First-principles data

formula  space group  system  theory  remark  volume [Å³ per atom]  expt.
Cs2HgPbCl6  Fm-3m  -  r²SCAN50  -  32.5  -
Hf₃RuIn₂  P4/mmm  -  TM  -  19.7  -
LaAuSi  I4̄m2  -  vdW-DF2  -  25.6  -
TiPtZn  P3̄m1  -  DFT (PBEsol)  -  15.0  -
Ni₉Ga₂Ge  P3̄m1  -  HISS  doubtful  11.2  -
SnMgSe₂  P6₃mc  -  optB88-vdW  -  29.6  -
ZrHf₂O  Cmmm  -  r2SCAN meta-GGA  -  17.3  -
Co₂NiAl₃  P4/mmm  -  HSE06 hybrid DFT  -  11.3  -
LiAg₂Ge  Fm3̄m  -  DFT-LDA  -  15.0  volume = 15.82 Å³/atom (diffraction)
NH₄At  Imm2  -  r2SCAN meta-GGA  -  17.2  -
ordered In₀.₅Al₁.₅NAs  Cm  -  DFT (PBEsol)  -  17.3  -
ordered MoS₁.₅Se₀.₅  P3m1  -  rev-vdW-DF2  -  18.5  -
ordered PbS₀.₂₅Se₀.₅Te₀.₂₅  P2/m  +1.6% biaxial strain in the (001) plane  PET-OMat-S (machine-learned potential)  -  31.0  -
ordered ZrNbAl₀.₇₅Ga₀.₂₅  Amm2  -  PET-MAD-S 1.6 (machine-learned potential)  -  19.7  -
RhAsS  P2₁3  -  MS-B86bl  -  16.3  -
Rb₂MnCl₅Br  I4mm  -  SevenNet-l3i5 (machine-learned potential)  -  29.7  -
Ru₄Al₃Sn  Pmmm  -  SCAN+rVV10  -  13.8  -
ordered WTiGe₁.₅Si₂.₅  P4mm  -  r2SCAN meta-GGA  -  14.3  -
Pd₃InCu₂  P3̄m1  -  r²SCAN+D3(BJ)  -  14.7  -
Pd₃Pt₃Ag₂  C2/m  -  PET-MAD-S 1.6 (machine-learned potential)  -  15.5  -
Sr2Nb2O7  C2/m  -  r²SCAN-L  -  17.9  Sr2Nb2O7 (Cmc21): volume = 13.58 Å³/atom (diffraction)
Ti₂VC₃  P3̄m1  -  revTPSS  -  9.6  -
Ca₃Cd  Pm3̄m  -  PET-OMat-S (machine-learned potential)  -  34.3  -
Sr3PbS4  P4/mmm  -  SevenNet-0 (machine-learned potential)  -  27.7  -
CoGe₂Al₆  P6̄2m  -  SevenNet-0 (machine-learned potential)  -  16.7  -
TiV₂S₃Se₃  P3m1  -  r²SCAN+D3(BJ)  -  19.4  -
rhombohedral perovskite LaAlO₃  -  +1% uniaxial strain along [11-20]  r2SCAN meta-GGA  -  10.9  unstrained LaAlO3 (R-3c): volume = 11.05 Å³/atom (diffraction)
CaPd₂Sn  R3̄m  -  PET-MAD-S 1.6 (machine-learned potential)  -  21.5  -
ordered Ba₂AgAs₀.₅P₀.₅  P2/m  -  r2SCAN meta-GGA  -  39.4  -
ordered CdSe₀.₇₅Te₀.₂₅  P3m1  -  r2SCAN meta-GGA  -  30.4  -
VMn2  I4/mmm  -  r2SCAN meta-GGA  -  11.3  -
Ca₂Cu₂Ge₂C  C2/m  -  HSE12s  -  17.8  -